HSE06 run on Bi3SbTe6, atomically thin sheet (remark: doubtful) finished: electron affinity = 4.4 eV
rigid-ion Morse (force field) run on Li2MnO2 (P-3m1), (0001) surface, 20.9 Å film finished: surface energy = 0.7 J/m2
rev-vdW-DF2 run on AlBN2 (Cm, #8), O substitutional on N (4-fold site), on 1 of 16 sublattice sites finished: lattice constant a = 5.686 Å, lattice constant b = 2.715 Å, lattice constant c = 4.888 Å, mean distance from the doped site to its nearest neighbour = 1.572 Å, change in volume per atom = -0.103 %
PBEsol run on TaGe2, (0001)-oriented film, ~9 Å thick finished: work function = 4.4 eV
PBE run on Hf2Ge (I4/mcm, #140), -2% biaxial strain in the (001) plane finished: density of states within about 0.4 eV of the Fermi level = 0.483 states/eV per atom
PET-OMat-S (machine-learned potential) run on ordered Sn0.5Si0.5C (11-20) (P6_3mc, #186), film thickness 6.7 Å finished: surface energy = 1.7 J/m2
PBEsol run on RhTi (P-6m2, #187) finished: volume = 15 Å³/atom [experiment: RhTi (P4/mmm): volume 14.60 Å³/atom (diffraction)]
PBE run on Ba2SrTi3O9 (P4mm), neutral O vacancy (site 5 of 6), 30-atom cell (remark: doubtful: the moment doesn't fit the electron count, so bands are partly filled on this k-mesh) finished: calculated widest gap near the Fermi level = 1.420 eV, calculated gap between filled and empty levels = 0.000 eV
PBE run on Zn2CdO3 (100) (C2, #5), film thickness 10.2 Å finished: ionization potential = 5.6 eV
AM05 run on rock-salt ZrN (Fm-3m), (110) surface, 9.7 Å film finished: density of states within about 0.2 eV of the Fermi level = 0.307 states/eV per atom
PBEsol run on NiSi2 (Fm-3m), (111) surface, 15.6 Å film finished: work function = 4.6 eV [experiment: NiSi2 (Fm-3m): work function 5.03 eV]
r2SCAN run on CoSc2 (101) (I4/mcm, #140), film thickness 8.4 Å (remark: doubtful: it includes the strain energy of another functional's geometry) finished: surface energy = 1.4 J/m2
PBE run on ordered Ta0.75Nb0.25C (110) (P4/mmm, #123), film thickness 11.2 Å finished: density of states within about 0.2 eV of the Fermi level = 0.330 states/eV per atom
LDA run on Cs2RbTaO8 (I-42m), F substituting for O (7-fold site), 1 in 16 (remark: doubtful) finished: substitution energy = -1.8 eV
PBEsol run on Al4Ni (110) (I4/m, #87), film thickness 4.3 Å finished: mean distance to the nearest neighbour = 2.518 Å, distance between the film's outermost nuclei = 2.961 Å, shortest distance between two atoms = 2.492 Å
PBEsol run on PtCo2Fe (Pmmm, #47) finished: Poisson's ratio (Hill average) = 0.311, longitudinal speed of sound in a polycrystal = 5.365 km/s, transverse speed of sound in a polycrystal = 2.809 km/s, elastic Debye temperature = 409.6 K
PBEsol run on SnPbTe2 (11-20) (R-3m, #166), film thickness 6.8 Å finished: surface energy = 0.5 J/m2
PBE run on ScKSTe (R3m, #160) finished: calculated widest gap near the Fermi level = 0.754 eV, calculated gap between filled and empty levels = 0.754 eV
PW91 run on fcc Pb (001), film thickness 9.8 Å finished: work function = 4.1 eV [experiment: Pb (Fm-3m): work function 4.18 eV]
PBE+D3(BJ) run on MoNb3S3Se2Te3 (Pm, #6) finished: volume = 21 Å³/atom
PBEsol run on Ta2O5 (010) (Pmmn, #59), film thickness 6.5 Å finished: mean distance to the nearest neighbour = 1.927 Å, distance between the film's outermost nuclei = 4.527 Å, shortest distance between two atoms = 1.878 Å
LDA run on ε-InSe (remark: doubtful: the gap is so narrow that the bands may be crossed or inverted) finished: calculated band gap = 0.1 eV [experiment: band gap 1.31 eV (4 K, near-band-edge photoluminescence peak)]
PBE run on cubic SnSrO3 (remark: doubtful) finished: mean electronic relative permittivity = 4.403, long-wavelength refractive index (mean over directions) = 2.098
WC run on hexagonal Mn5Si3 finished: density of states within about 0.4 eV of the Fermi level = 1.003 states/eV per atom, spin polarisation near the Fermi level = 2.35 %, largest spin moment on one atom = 2.596 μB [experiment: ordered moment 2.3 μB (for Mn, the largest of the sites' moments)]